Simulation summary

1. InGa₂AlO₆ (Cm), ε_biax = +2% in the (010) plane: revPBE+D3(BJ) me* 0.25 m₀
2. Hf2ZrSiO8 (R3m): r2SCAN+D3(BJ)-ATM computed bandgap 2.90 eV
3. W₃MoO₁₂ (P4mm), ε_biax = -1% in the (001) plane: DFT (PBEsol) relative change in the (001) interplanar spacing 0.973 %
4. AuCuSb (Pmm2), ε_biax = -1.5% in the (001) plane: DFT (PBEsol) density of states N(E) averaged over approximately EF ± 0.2 eV 0.383 states/eV per atom, ΔE vs. the undeformed cell 1.417 meV per atom, average in-plane stress (tensile positive) -0.748 GPa
5. Sn₂Mg₃As₂O₂ (I4/mmm): WC elastic modulus C33 84.22 GPa, elastic modulus C44 29.91 GPa
6. InSnTe₂ (P4/mmm), +1% (001) biaxial strain, out-of-plane dimension fixed: DFT-LDA (remark: without LO-TO splitting) highest phonon wavenumber at q = 0 (without LO–TO splitting) 105 cm-1
7. Pb₂TiNbO₆ (P4/mmm): r2SCAN meta-GGA volume 12.8 Å3/atom
8. Mn₉InGa₂ (P6̄2m), ε_biax = -1% in the (0001) plane: DFT (PBEsol) (remark: doubtful) a-axis length 4.460 Å, lattice parameter c 8.138 Å, volumetric mass density 8.867 g/cm³, mean nearest-neighbor separation 2.441 Å, min. In–1NN distance 2.575 Å, distance from indium to the furthest atom in its first coordination sphere 2.656 Å
9. chromium(II) fluoride (P2₁/c): DFT (PBEsol) me* 2.47 m₀
10. Sb₂OSe₂ (P4/nmm), -3% uniaxial strain parallel to [100]: PBE+D4 ΔE vs. the undeformed cell 5.221 meV per atom, uniaxial stress (tension positive) -1.651 GPa
11. orthorhombic lanthanum dititanate (Cmc2₁), -3.6% uniaxial strain parallel to [010]: TPSS computed bandgap 3.04 eV; vs measured: unstrained La2Ti2O7 (P21): optical gap 4.0 eV
12. PdAu₄Cu₃Sn₄ (C2/m), -2.4% uniaxial strain parallel to [001]: r2SCAN+SOC density of states N(E) averaged over approximately EF ± 0.4 eV 0.318 states/eV per atom
13. cinnabar (mercury sulfide), -3% (0001) biaxial strain, out-of-plane dimension fixed: revPBE+D3(BJ) directionally averaged hole effective mass (harmonic mean) 0.594 m₀, ΔE vs. the undeformed cell 9.678 meV per atom, average in-plane stress (tensile positive) -2.517 GPa
14. Nb₄N₃ (I4/mmm), lattice fixed to that of Mo₄N₃: DFT-LDA density of states N(E) averaged over approximately EF ± 0.2 eV 0.351 states/eV per atom
15. InBP₂ (P3m1), +2% uniaxial strain parallel to [0001]: DFT-LDA density of states N(E) averaged over approximately EF ± 0.2 eV 0.142 states/eV per atom
16. EuCaMn4P4 (P2/m): DFT (PBE) (remark: doubtful) density of states N(E) averaged over approximately EF ± 0.2 eV 0.701 states/eV per atom, spin polarization P close to the Fermi level 22.72 %
17. Mg₆TeSO₁₂ (R3̄): SevenNet-l3i5 (machine-learned potential) elastic modulus C44 66.05 GPa, VRH Poisson's ratio 0.297, longitudinal sound speed in the polycrystalline material 7.637 km s⁻¹, transverse sound velocity vt of the polycrystalline aggregate 4.100 km s⁻¹, θD from elastic constants 618.0 K
18. tungsten, ε_biax = -4.5% in the (001) plane: rVV10 volume 15.6 Å3/atom; vs measured: unstrained W (Im-3m): volume 15.85 Å³/atom (diffraction)
19. wurtzite MgSe (P63mc): DFT (PBEsol) volume 26.1 Å3/atom
20. SiGe (P6₃/mmc): revPBE (remark: doubtful: it includes the strain energy of another functional's geometry) energy relative to the Cm phase 353.4 meV per atom
21. Fe2PtNi (P2/m), +1.5% biaxial strain in the (001) plane: DFT (PBE) volume 13.0 Å3/atom
22. CoCuSn₈ (C222): DFT (PBEsol) density of states N(E) averaged over approximately EF ± 0.2 eV 0.399 states/eV per atom
23. MgCrPBr (Pmm2), +4.5% shear strain between [010] and [001]: DFT-LDA net magnetic moment μ 1.00 μB/atom
24. AlCu (R-3m), -0.5% biaxial strain in the (10-10) plane: CHGNet 0.3.0 (machine-learned potential) volume 14.0 Å3/atom; vs measured: unstrained AlCu (C2/m): volume 14.03 Å³/atom (diffraction)